| Crystal | Symmetry | Case | Method | Remark | Result | measured |
|---|---|---|---|---|---|---|
| Cu2La | P6/mmm | - | PBEsol | - | V/N 19.7 Å3/atom | volume 20.76 Å³/atom (diffraction) |
| Zn2PBr | R3m | neutral Zn vacancy (3-fold site), 28-atom cell, from the pure elements | PBE+D3 | - | formation energy E_f 2.35 eV | - |
| HgCd2STe2 | P3m1 | Bi_{Te} (next to 1 Cd and 3 Hg), 1/8 substitution | PET-OMat-S (machine-learned potential) | - | substitution energy E_sub 1.17 eV | - |
| In2CS | R3m | Hg_{In} (3-fold site), 7.14% Hg doping | PBEsol | - | lattice parameter a 3.792 Å; lattice parameter c 19.92 Å; ⟨d⟩ from the doped site to its 3 NNs 2.261 Å; relative change in volume per atom 0.388 % | - |
| GeSb2Se2Te2 | R3m | - | rev-vdW-DF2 | - | lowest optical phonon frequency at Γ (imaginary shown as negative) 41.12 cm-1 | - |
| AlMo3 | Immm | (010) face, 4.4 Å thick film | revPBE | - | DOS within ~0.2 eV of E_F 1.151 states/eV per atom | - |
| SnGeO4 | P2/c | neutral Ge vacancy, 24-atom cell, from the pure elements | SevenNet-l3i5+D3(BJ) (machine-learned potential) | - | formation energy E_f 11.77 eV | - |
| Bi2Te3 (bismuth(III) telluride) | R-3m | -2.25% biaxial strain in the (0001) plane | LDA | - | calculated widest band gap in the vicinity of the Fermi level 0.296 eV; calculated ε(lowest unoccupied) − ε(highest occupied) 0.296 eV | unstrained Bi2Te3 (tellurobismuthite, R-3m): band gap 0.15 eV |
| Sn3CuZr5 | P6_3/mcm | - | PBEsol | doubtful: it includes the strain energy of another functional's geometry | ΔH_f -0.61 eV per atom | - |
| Ru3YB2 | P6/mmm | Hf_{Y}, 1/6 substitution | LDA | doubtful: it includes the strain energy of another functional's geometry | substitution energy E_sub 0.19 eV | - |
| Y3La5O8H8 | P-4m2 | - | PBE | - | V/N 14.5 Å3/atom | - |
| ordered InP0.5Sb0.5 | P3m1 | Te_{Sb}, (0001)-oriented, in-plane biaxial strain of +0.5%, 1 of 9 sites doped | LDA | - | substitution energy E_sub -0.13 eV | - |
| FeMnLi2O4 | Pmm2 | - | PBEsol | - | DOS within ~0.4 eV of E_F 0.452 states/eV per atom; electron spin polarization in an energy window around E_F -62.02 %; maximum local spin moment 2.687 Bohr magnetons | - |
| HgAlInS2Se2 | C2 | Ag substituting for Hg, 1 in 5 | PBEsol0 | - | calculated widest band gap in the vicinity of the Fermi level 1.381 eV; calculated ε(lowest unoccupied) − ε(highest occupied) 1.218 eV; total magnetic moment per cell 1 Bohr magnetons; maximum local spin moment 0.165 Bohr magnetons | - |
| Sc3In4GaBAl3N12 | P3 | neutral N vacancy (site 1 of 8), 24-atom cell | PBEsol | - | maximum atomic displacement in the host lattice 0.511 Å | - |
| Pd5La | P6/mmm | neutral V_{La}, 36-atom cell, Pd-rich growth conditions | PBE | - | formation energy E_f 2.22 eV | - |